PET-OMat-S (machine-learned potential) run on Nb1 S2 Se2 W1, atomically thin sheet finished: ΔHf = -0.8 eV/atom
PET-MAD-S 1.6 (machine-learned potential) run on orthorhombic Ge1 Hf1 O4 in Pmn21, no. 31, -0.8% biaxial strain in the (001) plane finished: volume = 18 A^3/atom [observed: unstrained Ge1 Hf1 O4 (I41/a): volume = 10.34 Å³/atom (diffraction)]
DFT (PBE) run on NaMnAsO4 in Pnma (remark: not the ground state) finished: ΔHf = -1.5 eV/atom
HSE06+D3(BJ) run on CuZn2GaS4 in I-42m, +1% uniaxial strain along [001] finished: theoretical minimum direct band gap = 2.678 eV
TPSS run on cubic Au3 Cd1 in Fm-3m, no. 225 finished: mean density of states in a window of roughly ±0.2 eV centred on EF = 0.276 states/eV per atom
GFN1-xTB (tight binding) run on orthorhombic ordered Ga0.75Al0.25As in Amm2, no. 38, at 4 GPa (remark: without LO-TO splitting) finished: highest-frequency Γ mode without LO–TO splitting = 353 cm^-1
GLLB-SC run on orthorhombic ordered Cd0.25Zn0.75Se in Pmm2, no. 25, +3.6% biaxial strain in the (100) plane finished: average electron effective mass = 0.10 m_0
PET-MAD-S 1.6 (machine-learned potential) run on SrPbCl4 in R-3m, +4.5% uniaxial strain along [11-20] finished: volume = 29 A^3/atom
DFT (PBEsol) run on Zr2NbN3 in P-3m1 finished: density = 7.749 g/cm³, mean distance to the closest neighbouring atom = 2.237 Å, a-axis length = 3.182 Å, c-axis length = 7.757 Å, average of the 6 shortest interatomic distances from the Zr site = 2.261 Å
DFT (PBEsol) run on Pd4GeSi in P-6 finished: volume = 14 A^3/atom
DFT (PBE) run on CrTiNbN3 in P3m1, -3% biaxial strain in the (0001) plane, other dimensions held (remark: doubtful) finished: net spin moment = 0.4 μ_B/atom
PBE+D3(BJ) run on tetragonal ordered Ba0.5Sr0.5F2 in P4/mmm, no. 123, +1% biaxial strain in the (100) plane finished: ΔE vs. the undeformed cell = 0.985 meV atom⁻¹, average in-plane normal stress (+ tensile, − compressive) = 0.930 GPa
PBE+U run on AgCoAlF6 in P321 finished: volume = 13 A^3/atom
DFT (PBEsol) run on Cs4PtPd in R-3m finished: K0 = 12 GPa
DFT-LDA run on cubic NbC, -0.8% biaxial strain in the (001) plane finished: volume = 11 A^3/atom [observed: unstrained NbC (Fm-3m): volume = 11.16 Å³/atom (diffraction)]
DFT (PBEsol) run on CuInC2O6 in R-3, at 4.5 GPa finished: theoretical minimum direct band gap = 0.376 eV
DFT (PBE) run on orthorhombic Co1 Pd2 Si6 in Immm, no. 71 finished: volume = 15 A^3/atom
DFT-LDA run on monoclinic ordered CsCuCl1.5Br1.5 in Cm, no. 8 finished: maximum local spin moment = 0.001 Bohr magnetons
GW (G₀W₀@PBE) run on CsI in Fm-3m finished: theoretical Eg = 6.2 eV [observed: CsI (Pm-3m): band gap = 6.0 eV]
r2SCAN meta-GGA run on tetragonal C1 Fe1 Mn2 Sn1 in P4/mmm, no. 123, at 4 GPa finished: mean density of states in a window of roughly ±0.2 eV centred on EF = 0.696 states/eV per atom, spin polarisation near the Fermi level = -19.00 %, maximum local spin moment = 3.362 Bohr magnetons
HSEsol run on tetragonal ordered Ge0.25Si0.75 in P-4m2, no. 115 finished: theoretical Eg = 0.9 eV
DFT (PBEsol) run on rhombohedral Hg4 Sb1 in R-3m, no. 166, at 3 GPa finished: relative change in volume ΔV/V0 = -5.284 %
PBE+D3(BJ) run on orthorhombic Bi2 S3 in Pnma, no. 62, +2% uniaxial strain along [010] finished: maximum first-shell Bi–neighbour separation r_max = 3.267 Å, average transverse strain = -0.601 %
DFT (PBEsol) run on zinc-blende ZnSe in F-43m finished: K0 = 66 GPa [observed: bulk modulus = 64 GPa]